## MoTaW₂ (No. 71), at 16 GPa
HISS results
electronic DOS in a window of about ±0.2 eV centered on the Fermi energy: 0.290 states/eV per atom
average Fermi velocity: 8.891 10⁵ m/s

## AlGa₄P₃Sb₂ (No. 160), on the lattice of Ga4AlAs3Sb2
MS1 results
theoretical band-gap energy: 0.00 eV

## Ag3Ga (Pm-3m)
DFT (r2SCAN) results
elastic modulus C44: 40.67 GPa
polycrystalline Poisson's ratio ν (Hill average): 0.393
longitudinal acoustic velocity (polycrystalline average): 3.639 km s⁻¹
isotropic aggregate V_S: 1.528 km s⁻¹
Debye temperature from elastic constants: 200.3 K

## CLa₂ (No. 164)
DFT-PBEsol results
heat of formation: -0.13 eV/atom

## CGaOY (No. 166), -3% uniaxial strain along [1-100]
DD-r2SCANH results
theoretical band-gap energy: 1.56 eV

## cadmium cyanamide (No. 166), +1.6% biaxial strain in the (11-20) plane
DFT (r2SCAN) results
average volume per atom: 13.5 Å^3/atom
lab value: unstrained CdCN2 (R-3m): volume 13.10 Å³/atom (diffraction)

## IrTi (No. 51)
hybrid DFT (HSE06) results
average volume per atom: 14.9 Å^3/atom
lab value: IrTi (P4/mmm): volume 14.74 Å³/atom (diffraction)

## LuNaO₂ (No. 194), at 2 GPa
N12 results
static relative permittivity: 13.4

## InAlTe3 (C2/m)
BEEF-vdW results
average volume per atom: 36.9 Å^3/atom

## Al₃AsGaPSb₂ (No. 38)
DFT (r2SCAN) results
mean Al–neighbor distance (4 nearest neighbors): 2.544 Å

## C₅Ge₂Sn (No. 160)
HISS results
theoretical band-gap energy: 0.00 eV

## TiNi2Si (Fm-3m)
OFR2 results
electronic DOS in a window of about ±0.2 eV centered on the Fermi energy: 0.604 states/eV per atom
average Fermi velocity: 3.117 10⁵ m/s